DFT results

compound, space group, case, measured, theory, remark, static dielectric constant
zinc-blende ZnS, F4̄3m, -, "static permittivity 8.9 (300 K, oscillator fit to infrared reflectivity)", DFT-PBEsol, -, 9.0
InAlN2, P3m1, -, -, DFT-PBE, doubtful, 11.2
titanium orthosilicate, Cmmm, -, "Ti0.5Si0.5O2 (alloy): static permittivity 23 (sol-gel film calcined at 600 C, 0.5 kHz to 13 MHz, approximate)", DFT-PBEsol, doubtful, 102.3
CuAu-ordered GaAlN₂, -, uniaxial strain ∥ [001]: +1.5%, -, DFT-PBE, -, 9.7
hexagonal gallium phosphide, -, "(0001) biaxial strain, ε = +1.5%", "unstrained GaP (zincblende, F-43m): static permittivity 11.1 (300 K)", r2SCAN+D3(BJ)-ATM, -, 11.3
LuSiGeNbO₈, I4̄m2, under 8 GPa pressure, -, DFT-PBE, -, 15.6
rock-salt calcium sulfide, -, -, static permittivity 9.3, DFT-PBE, -, 12.1
hafnium carbide, P6₃mc, "(0001) biaxial strain, ε = -1.5%", -, DFT-PBE, doubtful, 20.1